Simulation summary

GFN1-xTB (tight binding) gives gallium oxide (Ga2O3) (R-3) a volume per atom of 10.8 Å³ per atom. In experiments on Ga2O3 (C2/m), the volume is 10.44 Å³/atom (273 K, diffraction).
MACE-MPA-0 (machine-learned potential) gives NbMoNi6 intermetallic (P-6m2) a volume per atom of 12.2 Å³ per atom.
SevenNet-l3i5 (machine-learned potential) predicts that PdPt3GeSi3 (Pm) has a volume per atom of 15.8 Å³ per atom.
MACE-MPA-0+D3(BJ) (machine-learned potential) gives MgSn3O4 (Pm) (at 2 GPa) a volume per atom of 16.5 Å³ per atom.
r2SCAN gives ordered PbSnSe1.5S0.5 (I4/mmm) (1 GPa) a volume per atom of 27.3 Å³ per atom.
PET-MAD-S 1.6 (machine-learned potential) predicts that ordered Sc0.75Al0.25N (Cmmm) has a volume per atom of 10.6 Å³ per atom.
PBEsol gives Pb2CuTeO6 (I4/m) ((001)-plane biaxial strain: +2%) a volume per atom of 13.0 Å³ per atom.
LDA predicts that ordered In0.75Al0.25N (P3m1) has a volume per atom of 13.9 Å³ per atom.
AM05 gives ZrMoN2 (P3m1) a volume per atom of 10.9 Å³ per atom.
PBEsol gives Ru2IrCuAl2 (P4/mmm) a volume per atom of 13.0 Å³ per atom.
PBEsol predicts that wurtzite BAs (P6_3mc) has a volume per atom of 13.6 Å³ per atom. Measurements on BAs (F-43m) find a volume of 13.63 Å³/atom (diffraction).
optB88-vdW predicts that tantalum hydride (Ta2H) (C2/m) has a volume per atom of 12.8 Å³ per atom.